Simulation summary

According to SevenNet-0 (machine-learned potential), Nb3Sb (space group Pm-3n) has a mean atomic volume of 18.7 Å3/atom. Experiment gives Nb3Sb (Pm-3n) a volume of 18.24 Å³/atom (diffraction).

According to r2SCAN meta-GGA, BaNiS3 (space group P63/mmc) has a mean atomic volume of 21.7 Å3/atom.

At the PET-MAD-S 1.6 (machine-learned potential) level, ordered Mo0.5W0.5Pt2 (space group Pmmm) (1/1 SL) shows a mean atomic volume of 15.2 Å3/atom.

At the r2SCAN meta-GGA level, YTaO4 (space group Cmc21) shows a mean atomic volume of 13.2 Å3/atom. As measured, YTaO4 (P2/c) has a volume of 12.22 Å³/atom (diffraction).

At the r2SCAN meta-GGA level, Pt2B (space group P63/mmc) shows a mean atomic volume of 12.8 Å3/atom.

According to GGA-PBEsol, Ta2CoAgCu4 (space group P21/m) (2/2 SL) has a mean atomic volume of 13.4 Å3/atom.

According to r2SCAN meta-GGA, ordered InSe0.5S0.5 (space group P4/mmm) (3/3 SL) has a mean atomic volume of 23.8 Å3/atom.

At the PET-OMat-S (machine-learned potential) level, TaMoCoRh (space group Pmmm) shows a mean atomic volume of 14.5 Å3/atom.

According to r2SCAN meta-GGA, Ti4GeC2P (space group P-6m2) has a mean atomic volume of 13.0 Å3/atom.

According to r2SCAN meta-GGA, Mg2PtCu3 (space group R-3m) has a mean atomic volume of 14.6 Å3/atom.

At the HSE06 hybrid DFT level, Ru3AsP (space group P3m1) (3/3 SL) shows a mean atomic volume of 14.2 Å3/atom.

At the GGA-PBEsol level, RbScSeS (space group Pm) (1/1 SL) shows a mean atomic volume of 25.1 Å3/atom.

At the HSE06 hybrid DFT level, Ba2CuAgSb2 (space group P-6m2) (1/1 SL) shows a mean atomic volume of 30.8 Å3/atom.

According to HSEsol, IrPtSi2 (space group P21/c) (2/2 SL) has a mean atomic volume of 14.2 Å3/atom.

At the PET-OMat-S (machine-learned potential) level, MgZnSbN3 (space group Cm) (1/1 SL) shows a mean atomic volume of 13.7 Å3/atom.

According to SevenNet-0 (machine-learned potential), PdCuTe2Se2 (space group P2/m) (3/3 SL) has a mean atomic volume of 22.6 Å3/atom.

According to r2SCAN meta-GGA, alpha-PbO2-type SnO2 (space group Pbcn) has a mean atomic volume of 11.9 Å3/atom. Experimentally, SnO2 (P42/mnm) has a volume of 11.92 Å³/atom (diffraction).

At the GGA-PBEsol level, BaMgBiH (space group P4/nmm) shows a mean atomic volume of 25.3 Å3/atom.

At the HSE06 hybrid DFT level, CsKBa2Sb2 (space group P-3m1) (1/1 SL) shows a mean atomic volume of 40.9 Å3/atom.

According to PBEsol+D3(BJ), ordered AlSb0.5As0.5 (space group Cmmm) (3/3 SL) has a mean atomic volume of 26.4 Å3/atom.

At the r2SCAN meta-GGA level, ordered Al0.5Ga0.5N (space group P3m1) (2/2 SL) shows a mean atomic volume of 10.9 Å3/atom.

According to r2SCAN meta-GGA, HfBi2 (space group P4/nmm) has a mean atomic volume of 27.1 Å3/atom.

According to SevenNet-0 (machine-learned potential), Nb2V2CrMoAl2 (space group Pmn21) (2/2 SL) has a mean atomic volume of 15.2 Å3/atom.

According to r2SCAN+rVV10, alpha-SnS (space group Pnma) has a mean atomic volume of 24.6 Å3/atom. Experiment gives it a volume of 24.54 Å³/atom (diffraction).